cubic TiAgAl2 in #225 | N12 | lowest Γ-point phonon frequency excluding acoustic modes (imaginary reported as negative) 153.9 cm⁻¹
C38-type MnAlGe, -2% uniaxial strain along [001] | PBEsol+DMFT | calculated VBM–CBM gap 0.00 eV; vs measured: unstrained MnAlGe (P4/nmm): band gap 0 eV (metallic, no gap)
tetragonal La2CuGaSb in #123 | DFT (PBEsol) | second-order elastic constant C33 180.2 GPa | second-order elastic constant C44 12.29 GPa | polycrystalline Poisson's ratio ν (Hill average) 0.353 | longitudinal wave velocity of the polycrystalline aggregate 3.599 km s⁻¹ | polycrystalline transverse sound velocity 1.715 km s⁻¹ | θD from elastic constants 191.7 K
Ge5SSe3Te in R3m | r2SCAN meta-GGA | average volume per atom 24.0 Å^3/atom